Simulation summary

At the DFT-PBEsol level, Hg2SeTe (R3m, rhombohedral) shows a minimum optical phonon frequency ω_min at the Γ point (imaginary modes negative) of 20.44 cm^-1.
According to GFN1-xTB (tight binding), Chevrel-phase SnMo6S8 (+0.8% biaxial strain in the (10-10) plane) has a volume of 18.9 Å³/atom. When unstrained SnMo6S8 (R-3) is measured, the volume is 18.43 Å³/atom (diffraction).
At the AM05 level, rock-salt CrN (Fm-3m, cubic) (-3% uniaxial strain along [111]) (remark: not the ground state; doubtful: the average over energy may be far from the value at the Fermi level itself, and can even change the other way) shows an average DOS within approximately ±0.2 eV of the Fermi level of 1.243 states/eV per atom.
At the PET-MAD-S 1.6 (machine-learned potential) level, Al2GaBN4 (Fmm2, orthorhombic) shows a G_VRH of 125.2 GPa, a Hill Young's modulus EH of 316.1 GPa, a highest phonon frequency at q = 0 for the cell used in the calculation of 909.3 cm^-1, an energy relative to the Pm ordering of 0.517 meV/atom, a VRH Poisson's ratio of 0.262 and a Vickers hardness (empirical model) of 18.91 GPa.
At the DFT-PBE level, AlTi6SiC4 (P-6m2, hexagonal) shows a lattice parameter a of 3.077 Å, a length of lattice vector c of 18.18 Å, a density ρ of 4.347 g/cm³ and a mean nearest-neighbour (NN) spacing of 2.221 Å. As measured, Ti3Si0.5Al0.5C2 (alloy, P63/mmc) has a density of 4.35 g/cm³ (polycrystal, 298 K).
According to DFT-r2SCAN, 3R-TaS2 has a total density of states (TDOS) at EF of 0.762 states/eV per atom and a mean Fermi speed of 2.810 10⁵ m/s.
At the DFT-PBE level, lithium niobite (NbLiO2) (-1.2% uniaxial strain along [0001]) shows a direction-averaged hole mass mh (harmonic mean) of 0.659 mₑ, a strain energy of 1.221 meV/atom and a uniaxial stress σ (positive in tension) of -2.920 GPa.
At the SCAN level, bct Sn (I4/mmm, tetragonal) (-2.4% uniaxial strain along [100]) (remark: doubtful) shows a strain energy of 2.150 meV/atom.
At the DFT-PBE level, Mg2GeSiN4 (Pc, monoclinic) (-1.5% uniaxial strain along [010]) shows a calculated Eg of 3.38 eV.
According to RPBE, Ir3LaGeSi (P-6m2, hexagonal) has an average DOS within approximately ±0.4 eV of the Fermi level of 0.285 states/eV per atom.
At the DFT-r2SCAN level, TaSi5C6 (P3m1, trigonal) (-1.6% biaxial strain in the (11-20) plane) shows an out-of-plane strain ε⊥ for the (11-20) orientation of 0.680 %.
According to MACE-MPA-0+D3(BJ) (machine-learned potential), cubic perovskite AlLaO3 (+2.25% biaxial strain in the (001) plane) has a volume of 11.2 Å³/atom. In experiments on unstrained AlLaO3 (Pm-3m), the volume is 11.11 Å³/atom (diffraction).